Simulation summary

Q: What does HSE give for the ordered Cd0.5Hg0.5S(11-20) surface (No. 156) (film thickness 8.3 Å)?
A: The EA is 4.19 eV.

Q: What does PET-OMAD-S (machine-learned potential) give for a neutral vacancy on the Se sublattice in SnWS2TeSe (No. 156) (24-atom supercell, referenced to the pure elements) (remark: doubtful: it includes the strain energy of another functional's geometry)?
A: The ΔEf is 0.63 eV.

Q: What does r²SCAN give for a (0001) film of Ti (about 9 Å thick, with Ag for the outermost Ti)?
A: The density of electronic states g(E) within roughly 0.2 eV on either side of the Fermi level is 0.957 states/eV per atom.

Q: What does GGA-PBE give for a substitutional In impurity at the Pb site in PbSiC2 (No. 115) (site fraction 1/8) (remark: doubtful)?
A: The net spin magnetic moment per cell is 0.002 μB and the maximum spin magnetic moment on a single atom is 0.000 μB.

Q: What does MACE-MPA-0 (machine-learned potential) give for Zr3HfCr2N6 (P-62m)?
A: The vt (polycrystal) is 3.364 km s⁻¹ and the Debye temperature (elastic) is 502.0 K.

Task: estimate the r²SCAN result for a film, in (110) orientation, of MnFePdSi (t ≈ 8 Å, outermost Fe atoms replaced with Cr).
Answer: magnetization M 1.69 μ_B/atom

Task: estimate the r2SCAN+rVV10 result for a neutral Se-on-Sb antisite (site 1 of 2) in GeSb2Se4 (R3m) (28-atom cell, from the pure elements) (remark: doubtful: it includes the strain energy of another functional's geometry).
Answer: ΔEf 1.37 eV

Q: What does GGA-PBEsol give for a substitutional Ge impurity at the Si site (site 1 of 2) in HfZrSi2O8 (No. 119) (site fraction 1/6)?
A: The calculated maximum bandgap in the neighbourhood of the Fermi energy is 4.746 eV and the calculated HOMO-LUMO gap is 4.746 eV.

Q: What does GGA-PBE give for Ta substituting for W in δ-WN (P-6m2) (1 in 18)?
A: The a-axis lattice constant is 2.874 Å, the c is 2.902 Å, the mean dopant–neighbour distance over the 6 closest atoms is 2.199 Å and the change in cell volume per atom is 0.295 %.

Task: estimate the SCAN result for a two-dimensional (2D) nanosheet of WSSe (No. 160) (1L).
Answer: calculated band-gap energy 1.86 eV
In the lab, WSSe (R3m) shows an optical gap of 1.84 eV (film, 1 layer, photoluminescence band centre).

Task: estimate the GGA-PBE result for a film, in (010) orientation, of TiAl2 (t ≈ 12 Å, outermost Al atoms replaced with Co).
Answer: density of electronic states g(E) within roughly 0.2 eV on either side of the Fermi level 0.976 states/eV per atom and spin polarisation near the Fermi level -10.09 %

Q: What does LDA give for the hcp La(10-10) surface (film thickness 9.5 Å)?
A: The density of electronic states g(E) within roughly 0.2 eV on either side of the Fermi level is 1.881 states/eV per atom.

Task: estimate the r²SCAN result for the (11-20) surface of CdSnSb2 (R3m) (4.6 Å film).
Answer: E_vac − E_VBM 5.10 eV

Q: What does SevenNet-l3i5 (machine-learned potential) give for the InGa2AsSb2(11-20) surface (No. 156) (film thickness 8.8 Å)?
A: The surface formation energy is 0.32 J m-2.

Q: What does HSE give for the ordered Cd0.5Hg0.5Te(11-20) surface (No. 156) (film thickness 9.2 Å)?
A: The EA is 3.77 eV.

Task: estimate the TPSS result for the (010) surface of In3PAs2 (Imm2) (19.2 Å film).
Answer: E_vac − E_VBM 4.90 eV

Q: What does GGA-PBE give for neutral H in an interstitial position in InAl4P3As2 (No. 8) (30 atoms per supercell)?
A: The largest displacement of a host atom is 1.059 Å.

Q: What does GGA-PBE give for the SrPdCdGa2(100) surface (No. 129) (film thickness 8.8 Å) (remark: doubtful)?
A: The density of electronic states g(E) within roughly 0.2 eV on either side of the Fermi level is 0.450 states/eV per atom.

Q: What does LDA give for the (110) surface of ScPdZnAl (F-43m) (6.8 Å film) (remark: doubtful: it includes the strain energy of another functional's geometry)?
A: The surface formation energy is 1.72 J m-2.

Q: What does LDA give for a two-dimensional (2D) nanosheet of ordered MoS0.5Se1.5 (No. 31) (1L) (remark: doubtful: it includes the strain energy of another functional's geometry)?
A: The formation energy is -0.77 eV per atom.

Task: estimate the GGA-PBE result for Ge4Bi3SbTe10 (Pm).
Answer: average nearest-neighbor distance around Sb (CN = 6) 3.139 Å and average nearest-neighbor distance around Bi (CN = 6) 3.163 Å

Q: What does PET-OMat-S (machine-learned potential) give for Sr2Fe4P3Br3 (Amm2)?
A: The Debye temperature (elastic) is 203.4 K.

Task: estimate the GGA-PBEsol result for LaAgF4 (No. 166).
Answer: a-axis lattice constant 4.142 Å and c 19.31 Å

Task: estimate the GGA-PBE result for a neutral vacancy on the O sublattice in NiO (No. 166) (28 atoms per supercell).
Answer: net spin magnetic moment per cell 0.000 μB and maximum spin magnetic moment on a single atom 1.350 μB

Q: What does rev-vdW-DF2 give for a substitutional As impurity at the Se site (next to 1 Hg and 5 Sn) in SnHgSeTe (No. 6) (25% As-doped, -1.6% (100) epitaxial strain ({100} in tetragonal indexing))?
A: The density of electronic states g(E) within roughly 0.4 eV on either side of the Fermi level is 0.386 states/eV per atom.

Q: What does r²SCAN give for the GaBNP(11-20) surface (No. 160) (film thickness 9.6 Å)?
A: The EA is 4.09 eV.

Task: estimate the GGA-PBEsol result for TiSi3C4 (No. 215).
Answer: D_calc 3.405 g/cm3, mean NN distance 1.914 Å, a-axis lattice constant 4.446 Å, average nearest-neighbor distance around Si (CN = 4) 1.901 Å and average nearest-neighbor distance around Ti (CN = 4) 2.001 Å

Q: What does GGA-PBEsol give for CsAuI2Cl (I4/mmm)?
A: The mean atomic volume is 36.7 Å3/atom.

Q: What does GGA-PBEsol give for Ti4CN (No. 65)?
A: The calculated band-gap energy is 0.00 eV.

Q: What does GGA-PBE give for a sheet of HfSSe (Cm) (1 layer)?
A: The harmonic mean of the directional hole effective masses is 0.196 m_0.

Q: What does GGA-PBE give for the PdAuSn8(100) surface (No. 21) (film thickness 13.2 Å) (remark: doubtful)?
A: The density of electronic states g(E) within roughly 0.2 eV on either side of the Fermi level is 0.545 states/eV per atom.

Task: estimate the GGA-PBE result for the NiAl5(100) surface (No. 65) (film thickness 7.8 Å).
Answer: mean NN distance 2.612 Å, slab thickness between the outermost nuclei 6.196 Å and minimum distance between any two atoms 2.422 Å